Crystal  Symmetry  Case  Theory  Volume [Å³/atom]  experiment
tetragonal Fe2Co3Au3  P-4m2  -  SevenNet-0 (machine-learned potential)  14.0  -
W3NbGeSi7  Cm  -  PET-OMat-S (machine-learned potential)  14.2  -
cubic cesium (Cs)  Im-3m  -  PBEsol  108.1  volume = 111.66 Å³/atom (78 K, diffraction)
monoclinic BaB2S4  Cc  biaxial ε_∥ = +2.4%, (100) plane  PBEsol+D3  20.6  unstrained BaB2S4 (Cc): volume = 20.99 Å³/atom (diffraction)